We ran PBE on tetragonal ordered Cd₀.₂Hg₀.₈S (space group I4̄m2, #119) (ε_[110] = +1.5%, uniaxial) and found that its V/N is 26.9 A^3/atom.
We ran PBE+U on H2TaNbO6 (space group R3) and found that its V/N is 9.2 A^3/atom.
When rhombohedral AgBiSbCl (space group R3m, #160) (under 1 GPa pressure) is calculated with LDA, the V/N is 30.5 A^3/atom.
We ran PET-MAD-S 1.6 (machine-learned potential) on hexagonal NbCu₂ (space group P6₄22, #181) (under 1.5 GPa pressure) and found that its V/N is 14.0 A^3/atom.
We ran PET-OMAD-S (machine-learned potential) on CoCuTe4 (space group P21/c) (-1.5% biaxial strain in the (001) plane) and found that its V/N is 21.2 A^3/atom.
When tetragonal BaYAgCuO₅ (space group P4mm, #99) (ε_biax = -1% in the (001) plane) is calculated with PET-OMat-S (machine-learned potential), the V/N is 13.9 A^3/atom.
When C14 Laves phase TiFe2 (space group P63/mmc) is calculated with EAM (force field), the V/N is 13.3 A^3/atom. Measurements on it find a volume of 13.00 Å³/atom (diffraction).
When trigonal Al₄ZrC₄ (space group P3̄m1, #164) (under 4 GPa pressure) is calculated with r²SCAN, the V/N is 11.6 A^3/atom.
We ran PBEsol on monoclinic InScAl₄N₆ (space group Cm, #8) and found that its V/N is 11.8 A^3/atom.
We ran SevenNet-0 (machine-learned potential) on TaNbN (space group P4/nmm) (+1.6% uniaxial strain along [110]) and found that its V/N is 13.4 A^3/atom.
When LaBiRu2O6 (space group R32) is calculated with MACE-MPA-0 (machine-learned potential), the V/N is 12.5 A^3/atom.
When orthorhombic ordered Sc₀.₅Al₀.₅N (space group Pna2₁, #33) (under 9 GPa pressure) is calculated with PET-MAD-S 1.6 (machine-learned potential), the V/N is 11.1 A^3/atom.
We ran PBE on rhombohedral In₂O₃ (space group R3̄m, #166) (remark: doubtful: it relaxed to a cell whose proportions differ from the given one's by over 8%) and found that its V/N is 32.5 A^3/atom. Experimentally, In2O3 (R-3c) has a volume of 12.61 Å³/atom (diffraction).
When monoclinic VPtSe₄ (space group P2/m, #10) (under 6 GPa pressure) is calculated with PET-OMat-S (machine-learned potential), the V/N is 19.4 A^3/atom.
When trigonal Sn₂CSi (space group P3m1, #156) is calculated with PBE, the V/N is 21.9 A^3/atom.
When trigonal TaNbC (space group P3m1, #156) is calculated with PBEsol, the V/N is 13.7 A^3/atom.
When LaAg2In (space group Fm-3m) (-1.5% biaxial strain in the (110) plane) is calculated with PBEsol, the V/N is 22.1 A^3/atom. Experimentally, unstrained LaAg2In (Fm-3m) has a volume of 22.90 Å³/atom (diffraction).
We ran TPSS on monoclinic TaNb₂CO₂ (space group Cm, #8) (ε_[010] = +1.5%, uniaxial) and found that its V/N is 11.5 A^3/atom.
When t-ZrO₂ is calculated with CHGNet 0.3.0 (machine-learned potential), the V/N is 11.7 A^3/atom. Experiment gives ZrO2 (P42/nmc) a volume of 11.13 Å³/atom (diffraction).
We ran PBE on tetragonal AgGaS₂ and found that its V/N is 22.1 A^3/atom. In experiments on it, the volume is 21.30 Å³/atom (diffraction).
We ran PBEsol on La2ScFeO6 (space group P4/mmm) (at 5 GPa) and found that its V/N is 11.6 A^3/atom.
When AgBGe (space group P63/mmc) is calculated with BLYP (remark: doubtful: it relaxed to a cell whose proportions differ from the given one's by over 8%), the V/N is 17.4 A^3/atom.
When tetragonal GaAl₂PAs₂ (space group I4̄m2, #119) is calculated with LDA, the V/N is 21.6 A^3/atom.
When NiAg (space group R-3m) is calculated with PBE, the V/N is 14.4 A^3/atom.
We ran PBE on trigonal RuNiBi₂ (space group P3̄m1, #164) and found that its V/N is 20.6 A^3/atom.
When 4H-Ge (space group P63/mmc) (+2.25% biaxial strain in the (0001) plane) is calculated with PBE+rVV10L, the V/N is 24.8 A^3/atom. Experimentally, unstrained Ge (Fd-3m) has a volume of 22.63 Å³/atom (298 K, diffraction).
When rhombohedral GaAlO₃ (space group R3̄, #148) is calculated with PET-OMat-S (machine-learned potential), the V/N is 9.4 A^3/atom.
When monoclinic MnFe₄Co₃ (space group Pm, #6) (ε_[001] = -1%, uniaxial) is calculated with PET-OMat-S (machine-learned potential), the V/N is 11.4 A^3/atom.
We ran PBEsol on ZrMoSiGe (space group Pmmm) (at 12 GPa) and found that its V/N is 15.2 A^3/atom.
We ran SevenNet-0 (machine-learned potential) on Mg3In2GeO8 (space group Cm) and found that its V/N is 12.1 A^3/atom.
We ran PBE on emplectite (CuBiS₂) (ε_[100] = +3%, uniaxial) and found that its V/N is 22.9 A^3/atom. Experimentally, unstrained CuBiS2 (Pnma) has a volume of 21.81 Å³/atom (diffraction).
We ran PBEsol on tetragonal ordered InP₀.₅As₀.₅ (space group I4̄2d, #122) (ε_[001] = +1%, uniaxial) and found that its V/N is 26.8 A^3/atom.